HSE predicts that Rb2MnHgCl6 [R-3] (remark: not the ground state) has a theoretical E$_g$ of 1.8 eV.
HSE predicts that the (010) surface of In4AlPSb4 [Imm2] (11.2 Å film) has a theoretical E$_g$ of 1.0 eV.
r²SCAN+rVV10 gives Al4 Co1 Pt2 [R-3m] a theoretical E$_g$ of 0.0 eV.
HSE12s gives the (001) surface of LiScF4 [I41/a] (12.5 Å film) a theoretical E$_g$ of 9.2 eV.
When bulk Sr2TiO4 (I4/mmm) is measured, the band gap is 3.5 eV (powder, UV-Vis against BaSO4). r²SCAN predicts that the (1 0 0) surface of Ruddlesden-Popper Sr$_2$TiO$_4$ (3.9 Å film) has a theoretical E$_g$ of 3.4 eV.
r²SCAN+SOC gives the (1 1 0) surface of Mo5 W4 [I4/mmm] (6.7 Å film) a theoretical E$_g$ of 0.0 eV.
GGA-PBEsol predicts that a (100)-oriented film of Fe3 Ir8 (about 8 Å thick ({510} on the underlying cubic axes), with Pt for the outermost Ir) has a theoretical E$_g$ of 0.0 eV.
GGA-PBEsol predicts that the (1 0 0) surface of Cd3 Se2 Te3 Zn2 [Imm2] (8.7 Å film) has a theoretical E$_g$ of 1.3 eV.
HISS predicts that the (1 0 0) surface of Al4 Ba3 [Immm] (11.4 Å film) has a theoretical E$_g$ of 0.0 eV.
HSE gives Hg3 Mg1 Se1 Te3 [Cm] a theoretical E$_g$ of 0.4 eV.
HSE gives the (0 1 0) surface of In1 O4 W1 [Cmmm] (7.0 Å film) a theoretical E$_g$ of 0.0 eV.
r²SCAN0 predicts that H8 Hf1 Se4 Zr3 [R3m] has a theoretical E$_g$ of 1.7 eV.